Calculated properties

Ge<sub>2</sub>CO<sub>2</sub>, two-dimensional crystal, in-plane ε<sub>xx</sub> = ε<sub>yy</sub> = +1.5% by PBEsol → average nearest-neighbor distance 1.844 angstrom, vertical distance between the top and bottom atoms 4.089 angstrom, minimum first-shell distance around C 1.938 angstrom, distance from C to its farthest first-shell neighbor 1.938 angstrom
NiAuSn<sub>8</sub> in C222, ε<sub>biax</sub> = +2% in the (001) plane by PBEsol → distance from Au to its farthest first-shell neighbor 2.917 angstrom, relative change in the (001) interplanar spacing -1.408 %
WMoS<sub>2</sub>Se<sub>2</sub>, two-dimensional crystal, in-plane ε<sub>xx</sub> = ε<sub>yy</sub> = +2.25% by PBEsol → computed minimum direct band gap 1.306 eV
ScInSe2Te in R3m by PET-OMat-S+D3(BJ) (machine-learned potential) → mean atomic volume 25.9 A^3/atom
ScInSiGeO7 in P1 by B3LYP → computed energy gap 5.14 eV
Mg3As2 in Pn-3m, +0.8% biaxial strain in the (001) plane by SCAN → mean atomic volume 23.4 A^3/atom [measured: unstrained Mg3As2 (Pn-3m): volume 22.70 Å³/atom (diffraction)]
LiBaGaF<sub>6</sub> in P312 by r2SCAN+D3(BJ) (remark: doubtful: it includes the strain energy of another functional's geometry) → formation energy -3.42 eV per atom
KSrCO3F in P-6m2, +1.5% uniaxial strain along [0001], other dimensions held by r²SCAN (remark: without LO-TO splitting) → highest phonon wavenumber at q = 0 (without LO–TO splitting) 1440 cm^-1
Ga<sub>3</sub>AlP<sub>3</sub>As in Cm, ε<sub>biax</sub> = +1.6% in the (001) plane by PBE → a 7.993 angstrom, cell parameter along the b axis 7.994 angstrom, lattice parameter c 6.785 angstrom, calculated density 3.829 g cm⁻³, average nearest-neighbor distance 2.407 angstrom, minimum first-shell distance around Al 2.391 angstrom
InGa<sub>3</sub>TeSe<sub>3</sub> in P3m1, ε<sub>biax</sub> = -0.8% in the (0001) plane by PBE0@PBE → computed energy gap 1.84 eV
InGa<sub>2</sub>BP<sub>4</sub> in P3m1 by PET-OMat-S (machine-learned potential) → formation energy -0.11 eV per atom
SnPb<sub>5</sub>Si<sub>2</sub> in P3m1 by PET-OMat-S (machine-learned potential) → K<sub>0</sub> 33 GPa